First-principles data

tetragonal Cd₅SeTe₄ (I4̄m2, #119) was studied in MACE-MPA-0 (machine-learned potential), where its volume equals 35 Å³/atom.
Ba4ZrTa2RuO12 (R-3m) was studied in DFT-PBEsol, where its volume equals 14 Å³/atom.
orthorhombic Al₃GaN₂PSb (Amm2, #38) was studied in DFT-PBEsol, where its volume equals 16 Å³/atom.
Within DFT-PBEsol, monoclinic Gd₂Ge₂O₇ (C2/m, #12) is found to have a volume of 14 Å³/atom. In the lab, Gd2Ge2O7 (P1) shows a volume of 13.02 Å³/atom (diffraction).
trigonal Nb₃S₄ (P3̄m1, #164) was studied in rVV10, where its volume equals 18 Å³/atom.
orthorhombic Hf₂CrN₃ (Immm, #71) was studied in DFT-r2SCAN, where its volume equals 11 Å³/atom.
α-TiO (C2/m) was studied in DFT-PBEsol, where its volume equals 10 Å³/atom. In the lab, it shows a volume of 10.80 Å³/atom (diffraction).
Ti6CrMnIr4 (Amm2) was studied in DFT-HSE06, where its volume equals 14 Å³/atom.
Ba3PdO4 (I4/mmm) was studied in DFT-r2SCAN, where its volume equals 18 Å³/atom.
Within DFT-PBEsol, orthorhombic Mg₄La₄BiSb₃O₂ (Amm2, #38) is found to have a volume of 23 Å³/atom.
Within DFT-r2SCAN, anti-Ruddlesden-Popper Sr₄Sb₂O is found to have a volume of 31 Å³/atom.
orthorhombic WRh₃ (Pmmn, #59) was studied in DFT-PBEsol, where its volume equals 14 Å³/atom. When WRh3 (P63/mmc) is measured, the volume is 14.00 Å³/atom (diffraction).
orthorhombic ScMnFeCoC (Pmmm, #47) was studied in PET-OMat-S (machine-learned potential), where its volume equals 11 Å³/atom.
Within DFT-PBEsol, orthorhombic Ag₂GeS₂Te (Imm2, #44) is found to have a volume of 24 Å³/atom.
monoclinic Ga₂AlAsSe₃ (Cm, #8) was studied in PET-OMAD-S (machine-learned potential), where its volume equals 24 Å³/atom.
Within DFT-r2SCAN, tetragonal ScZrP₂ (P4/mmm, #123) is found to have a volume of 19 Å³/atom.
Within DFT-r2SCAN, EuCu2Ga2 (P4/nmm) is found to have a volume of 18 Å³/atom.
Within DFT-HSE06, monoclinic Ga₆As₃P₂Sb (Cm, #8) is found to have a volume of 23 Å³/atom.
Within r2SCAN+D3(BJ), monoclinic In₃GaAl₂Te₆ (Cm, #8) is found to have a volume of 33 Å³/atom.
Within SevenNet-0 (machine-learned potential), orthorhombic TaPt₂ (Pnma, #62) is found to have a volume of 16 Å³/atom. Measurements on TaPt2 (Cmcm) find a volume of 15.90 Å³/atom (diffraction).
orthorhombic Y₄Cd₄AlGa₃ (Imm2, #44) was studied in PET-OMat-S (machine-learned potential), where its volume equals 23 Å³/atom.
Within HSE06+D3, monoclinic SbS₂ (C2/m, #12) is found to have a volume of 24 Å³/atom.
orthorhombic Zr₂TaWSi₂ (Pmn2₁, #31) was studied in DFT-PBEsol, where its volume equals 17 Å³/atom.
Within HSE12+SOC, Hf3In5 (Cmmm) is found to have a volume of 22 Å³/atom.